First-principles data

compound; space group; system; observed; method; result
KAuPSe3; #12; +1.2% uniaxial strain along [100]; KAuPSe3 (C2/m): a = 12.289, b = 7.21, c = 8.107 Å (single crystal, 298 K, single-crystal X-ray diffraction, on the paper's own axes); HSE06; "lattice parameter a 12.65 Å; lattice constant b 7.357 Å; unit-cell edge length c 8.181 Å; theoretical density 4.827 g/cm³; average nearest-neighbor distance ⟨dNN⟩ 2.436 Å; shortest Se–neighbor distance in the first coordination shell 2.134 Å"
AlSiO3; #162; -; -; HSE06; "lattice parameter a 4.710 Å; unit-cell edge length c 5.586 Å; theoretical density 3.190 g/cm³; average nearest-neighbor distance ⟨dNN⟩ 1.706 Å; shortest O–neighbor distance in the first coordination shell 1.660 Å; largest O–ligand distance in the first coordination shell 1.660 Å"
C34H28N4; #12; at 1.5 GPa; C34H28N4 (C2/m): b = 6.837 Å (single crystal, 296 K, single-crystal X-ray diffraction, on the paper's own axes); r2SCAN+D3(BJ); "lattice parameter a 18.69 Å; lattice constant b 6.351 Å; unit-cell edge length c 12.17 Å; theoretical density 1.416 g/cm³; average nearest-neighbor distance ⟨dNN⟩ 1.163 Å; shortest N–neighbor distance in the first coordination shell 1.153 Å"
ordered PbMg0.5Zn0.5Se2; #47; -; -; r2SCAN; "lattice parameter a 4.148 Å; lattice constant b 5.843 Å; unit-cell edge length c 8.296 Å; theoretical density 6.772 g/cm³; average nearest-neighbor distance ⟨dNN⟩ 2.917 Å"
HfZr2S5Te; #1; P1 order with 67% unlike pairs; -; HSE06+D3; "lattice parameter a 6.400 Å; lattice constant b 6.399 Å; unit-cell edge length c 7.316 Å; theoretical density 4.803 g/cm³; average nearest-neighbor distance ⟨dNN⟩ 2.575 Å"
C9H8BrNO; P-1; at 2 GPa; C9H8BrNO (P-1): a = 7.471, b = 7.526, c = 9.411 Å (298 K, X-ray diffraction, on the paper's own axes); r2SCAN+D3(BJ); "lattice parameter a 7.145 Å; lattice constant b 7.244 Å; unit-cell edge length c 8.824 Å; theoretical density 2.080 g/cm³; average nearest-neighbor distance ⟨dNN⟩ 1.180 Å; shortest C–neighbor distance in the first coordination shell 1.078 Å"
ordered Cs0.5Rb0.5KPtTe2; #5; -0.5% biaxial strain in the (010) plane; -; HSE06; "lattice parameter a 9.078 Å; lattice constant b 10.78 Å; unit-cell edge length c 7.993 Å; theoretical density 5.664 g/cm³; average nearest-neighbor distance ⟨dNN⟩ 3.039 Å; shortest Pt–neighbor distance in the first coordination shell 2.640 Å"
Fe2AlB2 MAB phase; -; -; a = 2.926, b = 11.025, c = 2.871 Å (orthorhombic AlFe2B2 type, 300 K, X-ray powder diffraction, on the paper's own axes); PBEsol; "lattice parameter a 2.895 Å; lattice constant b 11.00 Å; unit-cell edge length c 2.795 Å; theoretical density 5.983 g/cm³; average nearest-neighbor distance ⟨dNN⟩ 1.996 Å"